DFT results

According to r²SCAN+rVV10, enargite-type copper selenophosphate has a calculated smallest direct gap of 0.329 eV. Experiment gives Cu3PSe4 (Pmn21) a band gap of 1.35 eV (optical band gap).
According to DD-r²SCANH, wurtzite cadmium selenide [No. 186] (uniaxial [1-100] strain of -2.4%) has a calculated smallest direct gap of 1.854 eV. As measured, unstrained CdSe (α, P63mc) has a band gap of 1.74 eV (298 K).
According to DFT-HSE06, CuPN2 [I-42d] (+1.6% biaxial strain in the (100) plane, other dimensions held) has a calculated smallest direct gap of 3.792 eV, an elastic strain energy of 7.134 meV atom⁻¹ and a ⟨σ∥⟩ (tension positive) of 7.622 GPa.
According to DFT-PBEsol, IrBiSe [No. 198] (uniaxial [111] strain of +1.6%, laterally clamped) has a calculated smallest direct gap of 0.942 eV.
At the DFT-PBEsol level, MgAgAlSe3 [No. 8] (uniaxial [010] strain of -3%) shows a calculated smallest direct gap of 0.784 eV.
According to DFT-HSE06, In3GaPAs3 [No. 8] (+2% isotropic strain within the (001) plane) has a calculated smallest direct gap of 0.400 eV.
According to GLLB-SC, SiH8 [I-4m2] has a calculated smallest direct gap of 12.39 eV.
According to DFT-HSE06, RbCuF6 [No. 148] has a calculated smallest direct gap of 2.785 eV.
At the DFT (LDA) level, C6H4ClNO2 [No. 2] (at a pressure of 1.5 GPa) shows a calculated smallest direct gap of 3.229 eV.
At the revPBE0 level, CdZn2O3 [P3m1] (+1.5% biaxial strain in the (10-10) plane) shows a calculated smallest direct gap of 1.818 eV.
At the DFT-HSE06 level, Sr2CaBi2 [No. 36] (+1% isotropic strain within the (001) plane) shows a calculated smallest direct gap of 0.593 eV.
According to optB88-vdW, CsLiTeBr4Cl2 [No. 5] (at a pressure of 2 GPa) has a calculated smallest direct gap of 2.605 eV.
According to DFT (LDA), AsTe2 [No. 12] (uniaxial [100] strain of -3%) (remark: doubtful: the gap is so narrow that the bands may be crossed or inverted) has a calculated smallest direct gap of 0.345 eV.
At the GW (G0W0 from r²SCAN) level, ordered MgTe0.2Se0.8 [No. 71] (+2% isotropic strain within the (100) plane) shows a calculated smallest direct gap of 1.885 eV.
According to EV93, BaCaAl4Se4Te4 [C222] (+1.5% uniaxial strain along [010]) has a calculated smallest direct gap of 2.705 eV.
At the mBJ level, zinc blende cadmium sulfide [No. 216] (uniaxial [110] strain of +2%) shows a calculated smallest direct gap of 2.537 eV. Experimentally, unstrained CdS (cubic, F-43m) has a band gap of 2.41 eV.